First-principles data

We ran GGA-PBEsol on ScZrRh2 [Fm-3m] and found that its volumetric mass density is 8.479 g/cc, its mean nearest-neighbor separation is 2.791 Å, its cell parameter a is 6.447 Å and its mean bond length between the Rh site and its 8 nearest neighbours is 2.791 Å.
We ran r2SCAN meta-GGA on La6SnSiC2 [Fm-3m] and found that its volumetric mass density is 5.997 g/cc, its mean nearest-neighbor separation is 2.805 Å, its cell parameter a is 10.36 Å and its average bond length from La to its 2 closest atoms is 2.590 Å.
When monoclinic In2Ga2TeSeS2 [Cm] is calculated with r2SCAN+D3(BJ), the volumetric mass density is 4.850 g/cc, the mean nearest-neighbor separation is 2.447 Å, the cell parameter a is 16.87 Å, the b-axis lattice constant is 3.889 Å, the lattice constant c is 6.713 Å and the lattice parameter β (conventional cell) is 95.83 deg.
We ran r2SCAN meta-GGA on monoclinic AlInGa2N2As2 [Pm] and found that its volumetric mass density is 5.513 g/cc, its mean nearest-neighbor separation is 2.109 Å, its cell parameter a is 5.912 Å, its b-axis lattice constant is 3.666 Å, its lattice constant c is 6.382 Å and its lattice parameter β (conventional cell) is 91.21 deg.
We ran r2SCAN meta-GGA on tetragonal ordered Ti2Ge0.5Si0.5 [I422] and found that its volumetric mass density is 5.125 g/cc, its mean nearest-neighbor separation is 2.598 Å, its cell parameter a is 6.158 Å, its lattice constant c is 4.993 Å and its mean bond length between the Ti site and its 15 nearest neighbours is 3.001 Å.
We ran r2SCAN+D3(BJ) on monoclinic Mo2W2Se7S [Cm] and found that its volumetric mass density is 7.848 g/cc, its mean nearest-neighbor separation is 2.495 Å, its cell parameter a is 26.57 Å, its b-axis lattice constant is 3.283 Å, its lattice constant c is 5.684 Å and its lattice parameter β (conventional cell) is 102.3 deg.
Measurements on unstrained SrSiO3 (monoclinic, C2/c) find a density of 3.65 g/cm³. We ran r2SCAN meta-GGA on cubic perovskite SrSiO3 (uniaxially strained by -2.4% along [110]) and found that its volumetric mass density is 5.612 g/cc, its mean nearest-neighbor separation is 1.961 Å, its d_min(Sr–first shell) is 2.528 Å, its distance from Sr to its farthest first-shell neighbor is 2.590 Å and its average transverse strain is 0.514 %.
When rhombohedral CsScTe2 [R3m] is calculated with r2SCAN meta-GGA, the volumetric mass density is 4.935 g/cc, the mean nearest-neighbor separation is 3.176 Å, the cell parameter a is 4.348 Å, the lattice constant c is 26.69 Å and the mean bond length between the Sc site and its 6 nearest neighbours is 2.979 Å.
We ran r2SCAN meta-GGA on hexagonal TiMoAl [P63/mmc] and found that its volumetric mass density is 6.075 g/cc, its mean nearest-neighbor separation is 2.619 Å, its cell parameter a is 4.493 Å, its lattice constant c is 5.340 Å and its mean bond length between the Mo site and its 14 nearest neighbours is 2.882 Å.
We ran r2SCAN meta-GGA on tetragonal BeAg2GeTe4 [I-42m] and found that its volumetric mass density is 5.807 g/cc, its mean nearest-neighbor separation is 2.580 Å, its cell parameter a is 5.941 Å, its lattice constant c is 13.09 Å and its average bond length from Ag to its 4 closest atoms is 2.758 Å.
When rhombohedral YCuS2 [R-3m] is calculated with r2SCAN meta-GGA, the volumetric mass density is 3.534 g/cc, the mean nearest-neighbor separation is 2.273 Å, the cell parameter a is 4.084 Å, the lattice constant c is 21.13 Å and the first-shell ⟨d⟩ at the S site is 2.116 Å.
When tetragonal Cu2FeI4 [I-42m] is calculated with GGA-PBEsol, the volumetric mass density is 5.562 g/cc, the mean nearest-neighbor separation is 2.571 Å, the cell parameter a is 5.919 Å, the lattice constant c is 11.77 Å and the mean bond length between the Fe site and its 4 nearest neighbours is 2.575 Å.
When orthorhombic In2Ga3AlSb6 [Pmm2] is calculated with r2SCAN meta-GGA, the volumetric mass density is 5.344 g/cc, the mean nearest-neighbor separation is 2.693 Å, the cell parameter a is 4.437 Å, the b-axis lattice constant is 13.33 Å, the lattice constant c is 6.287 Å and the mean bond length between the Sb site and its 4 nearest neighbours is 2.721 Å.
When Pd3PtGeSi3 [P4mm] is calculated with r2SCAN meta-GGA, the volumetric mass density is 9.447 g/cc, the mean nearest-neighbor separation is 2.602 Å, the cell parameter a is 2.985 Å, the lattice constant c is 13.24 Å and the mean bond length between the Pd site and its 14 nearest neighbours is 2.885 Å.
When Y3Ge2 [R-3m] is calculated with r2SCAN+D3(BJ), the volumetric mass density is 4.589 g/cc, the mean nearest-neighbor separation is 2.832 Å, the cell parameter a is 4.195 Å, the lattice constant c is 29.34 Å and the mean bond length between the Ge site and its 6 nearest neighbours is 2.883 Å.
We ran GGA-PBEsol on Sn4ZnSe5 [I4] and found that its volumetric mass density is 6.167 g/cc, its mean nearest-neighbor separation is 2.718 Å, its cell parameter a is 9.182 Å, its lattice constant c is 5.972 Å and its mean bond length between the Zn site and its 5 nearest neighbours is 2.643 Å.
We ran HSE06+D3 on trigonal TlBiCl6 [P312] and found that its volumetric mass density is 4.169 g/cc, its mean nearest-neighbor separation is 2.617 Å, its cell parameter a is 6.814 Å, its lattice constant c is 6.201 Å and its mean bond length between the Tl site and its 6 nearest neighbours is 2.603 Å.
We ran r2SCAN meta-GGA on tetragonal Sn5SSe3Te [I4mm] and found that its volumetric mass density is 5.793 g/cc, its mean nearest-neighbor separation is 2.816 Å, its cell parameter a is 4.291 Å, its lattice constant c is 30.83 Å and its mean bond length between the Sn site and its 6 nearest neighbours is 3.060 Å.
When Li2GeSTe2 [P3m1] is calculated with r2SCAN meta-GGA, the volumetric mass density is 4.725 g/cc, the mean nearest-neighbor separation is 2.748 Å, the cell parameter a is 3.720 Å, the lattice constant c is 10.96 Å and the mean bond length between the Li site and its 6 nearest neighbours is 2.873 Å.
We ran GGA-PBEsol on trigonal Os3As2 [P-3m1] and found that its volumetric mass density is 15.67 g/cc, its mean nearest-neighbor separation is 2.448 Å, its cell parameter a is 4.024 Å, its lattice constant c is 5.446 Å and its first-shell ⟨d⟩ at the Os site is 2.499 Å.
When cubic TiFe2Pb [Fm-3m] is calculated with r2SCAN meta-GGA, the volumetric mass density is 10.80 g/cc, the mean nearest-neighbor separation is 2.636 Å, the cell parameter a is 6.087 Å and the mean bond length between the Pb site and its 8 nearest neighbours is 2.636 Å.
We ran r2SCAN meta-GGA on orthorhombic V3Cr7W2 [Immm] and found that its volumetric mass density is 9.746 g/cc, its mean nearest-neighbor separation is 2.503 Å, its cell parameter a is 4.147 Å, its b-axis lattice constant is 5.860 Å, its lattice constant c is 12.40 Å and its average bond length from W to its 8 closest atoms is 2.552 Å.
When rhombohedral AlB3As4 [R3m] is calculated with r2SCAN meta-GGA, the volumetric mass density is 4.702 g/cc, the mean nearest-neighbor separation is 2.112 Å, the cell parameter a is 3.526 Å, the lattice constant c is 35.33 Å and the first-shell ⟨d⟩ at the As site is 2.126 Å.
We ran r2SCAN meta-GGA on tetragonal HfTe [I41md] and found that its volumetric mass density is 10.81 g/cc, its mean nearest-neighbor separation is 2.890 Å, its cell parameter a is 3.789 Å, its lattice constant c is 13.09 Å and its minimum distance from Hf to any other atom is 2.890 Å.
When unstrained Na3Sb (hexagonal, P63/mmc) is measured, the density is 2.67 g/cm³ (calculated from crystal structure). When cubic Na3Sb (uniaxially strained by +0.5% along [001]) is calculated with HSE06 hybrid DFT, the volumetric mass density is 3.057 g/cc, the mean nearest-neighbor separation is 3.228 Å, the d_min(Sb–first shell) is 3.228 Å, the distance from Sb to its farthest first-shell neighbor is 3.228 Å and the average transverse strain is -0.208 %.
We ran GGA-PBEsol on LaCd2 [P6/mmm] and found that its volumetric mass density is 7.965 g/cc, its mean nearest-neighbor separation is 3.077 Å, its cell parameter a is 5.061 Å, its lattice constant c is 3.418 Å and its mean bond length between the La site and its 14 nearest neighbours is 3.390 Å.
We ran HSE06 hybrid DFT on triclinic Au2Al2Se3S [P1] and found that its volumetric mass density is 7.022 g/cc, its mean nearest-neighbor separation is 2.408 Å, its cell parameter a is 3.730 Å, its b-axis lattice constant is 6.372 Å, its lattice constant c is 7.182 Å and its average bond length from S to its 4 closest atoms is 2.424 Å.
Measurements on CuAsS (Pnma) find a = 11.347, b = 3.753, c = 5.453 Å (298 K, diffraction, on the paper's own axes). Measurements on CuAsS (lautite, Pna21) find a density of 4.9 g/cm³ (measured). When lautite (CuAsS) is calculated with GGA-PBEsol, the volumetric mass density is 4.984 g/cc, the mean nearest-neighbor separation is 2.264 Å, the cell parameter a is 11.26 Å, the b-axis lattice constant is 3.760 Å, the lattice constant c is 5.366 Å and the mean bond length between the Cu site and its 4 nearest neighbours is 2.287 Å.
When tetragonal WGeSi [I4mm] is calculated with r2SCAN meta-GGA, the volumetric mass density is 11.08 g/cc, the mean nearest-neighbor separation is 2.621 Å, the cell parameter a is 3.267 Å, the lattice constant c is 7.995 Å and the mean bond length between the W site and its 12 nearest neighbours is 2.762 Å.
As measured, unstrained ZnSe (zincblende, F-43m) has a density of 5.27 g/cm³. We ran r2SCAN meta-GGA on ZnSe [Fm-3m] (+1% biaxial strain in the (001) plane) and found that its volumetric mass density is 6.310 g/cc, its mean nearest-neighbor separation is 2.635 Å, its d_min(Se–first shell) is 2.635 Å, its distance from Se to its farthest first-shell neighbor is 2.685 Å and its lattice strain Δd/d_0 of the (001) planes is -0.856 %.
We ran r2SCAN meta-GGA on TiNbN [P4/nmm] and found that its volumetric mass density is 6.711 g/cc, its mean nearest-neighbor separation is 2.109 Å, its cell parameter a is 2.944 Å, its lattice constant c is 8.835 Å and its first-shell ⟨d⟩ at the Nb site is 2.159 Å.
When orthorhombic Ca2Al2Se5 [Ima2] is calculated with r2SCAN meta-GGA, the volumetric mass density is 3.976 g/cc, the mean nearest-neighbor separation is 2.534 Å, the cell parameter a is 17.48 Å, the b-axis lattice constant is 7.298 Å, the lattice constant c is 6.929 Å and the first-shell ⟨d⟩ at the Se site is 2.484 Å.